DFT results

When unstrained MgSiO3 (Pbca) is measured, the volume is 10.41 Å³/atom (diffraction).
Task: estimate the r²SCAN+D3(BJ) result for monoclinic MgSiO<sub>3</sub> (P2<sub>1</sub>/c, #14) (+2% biaxial strain parallel to (100)).
Answer: average volume per atom 10.6 Å³/atom

Task: estimate the PET-OMat-S (machine-learned potential) result for tetragonal Ga<sub>2</sub>NbHf<sub>2</sub> (P4/mbm, #127) (remark: without LO-TO splitting).
Answer: highest optical phonon frequency at Γ 265 1/cm

Q: What does HSE give for trigonal VInCaF<sub>6</sub> (P312, #149)?
A: The average volume per atom is 18.4 Å³/atom.

Q: What does r²SCAN+SOC give for BaRh3Sn2 (P6/mmm) (-3% biaxial strain in the (11-20) plane)?
A: The average volume per atom is 20.4 Å³/atom.